First-principles data

| Compound | Space group | Case | Method | Remark | Result | expt. |
|---|---|---|---|---|---|---|
| 2H-SiC | P6_3mc | +0.5% [11-20] uniaxial strain | GFN1-xTB (tight binding) | - | energy relative to the unstrained cell 0.310 meV/atom; uniaxial stress, positive in tension 1.751 GPa | - |
| CaSnS2 | P4/mmm | - | SCAN0 | - | volume 23.8 Å³ per atom | - |
| tetragonal RuCuGa2 | P4/mmm | using the RuIrGa2 cell parameters | HSE | - | density of states within about 0.2 eV of the Fermi level 0.316 states/eV per atom; mean Fermi velocity 7.851 10⁵ m/s | - |
| monoclinic Y5Pb2O12 | C2/m | - | r²SCAN | - | volume 14.2 Å³ per atom | - |
| trigonal Na2ThAs2 | P-3m1 | biaxially strained by -1.2% in the (11-20) plane | HSE | - | strain normal to the (11-20) plane 0.705 % | - |
| HfTi2C3 | P-3m1 | - | optB88-vdW | - | volume 13.2 Å³ per atom | - |
| rhombohedral Hf3Al2B4 | R32 | - | OFR2 | doubtful: the cell and its end members may not have kept one structure | energy of mixing from HfB2 and HfAl2 in the P6/mmm structure 279.0 meV/atom | - |
| trigonal Cd4Hg2STe5 | P3m1 | - | r2SCAN+D3(BJ)-ATM | - | formation energy -0.42 eV per atom | - |
| vacancy-ordered double perovskite Rb2SnCl6 | Fm-3m | -1% [001] uniaxial strain | r2SCAN+D3(BJ) | - | volume 28.2 Å³ per atom | unstrained Rb2SnCl6 (Fm-3m): volume = 28.94 Å³/atom (diffraction) |
| tetragonal Nb3In | P4/mmm | - | HSE12s | - | density of states within about 0.2 eV of the Fermi level 0.469 states/eV per atom | - |
| tetragonal LaIrSiC | P4/nmm | - | HSEsol | - | volume 16.9 Å³ per atom | - |
| trigonal PbGe3Si8 | P3m1 | - | GFN1-xTB (tight binding) | - | volume 24.0 Å³ per atom | - |
| monoclinic GaI | C2/m | - | rVV10 | - | volume 38.0 Å³ per atom | - |
| BaCaSnF8 | Cm | - | HSE06+BSE | - | binding energy of the lowest direct exciton 1.587 eV; energy of the lowest bright exciton 5.325 eV; refractive index at 589 nm with excitons 1.537 | - |
| trigonal K2GeH6 | P-3m1 | - | GGA-PBEsol | - | lowest optical phonon at the zone centre (negative if imaginary) 114.2 cm⁻¹ | - |
| BeZn5Te6 | P3m1 | - | GGA-PBEsol | without LO-TO splitting | highest zone-center phonon 461 cm⁻¹ | - |
| monoclinic Mg2VO4 | C2/m | - | r2SCAN+D3(BJ) | - | largest spin moment on one atom 0.859 μB | - |
| Ca2AgAu4Sb3 | P-4m2 | - | r²SCAN | - | volume 23.8 Å³ per atom | - |
| K4ZnSb2 | R-3m | - | PET-MAD-S 1.6 (machine-learned potential) | - | formation energy -0.59 eV per atom | - |
| hexagonal In2Bi | P6_3/mmc | - | HISS+SOC | without LO-TO splitting | highest zone-center phonon 99 cm⁻¹ | - |
| LaZrAs2 | R-3m | - | r2SCAN+rVV10 | - | formation energy -1.57 eV per atom | - |
| monoclinic ordered In0.5Ga0.5As | Cm | biaxially strained by +1.5% in the (001) plane | GGA-PBEsol | without LO-TO splitting | highest zone-center phonon 244 cm⁻¹ | - |
| tetragonal MnFe2Co3 | P4/mmm | - | MS1 | - | magnetic moment 2.33 μB per atom | - |
| tetragonal SrCo2In2 | I4/mmm | - | PBEsol+DMFT | - | largest lasting moment of a d shell in the paramagnet 0.456 μB; largest instantaneous moment of a d shell 1.484 μB; mass enhancement of the quasiparticles 1.554 | - |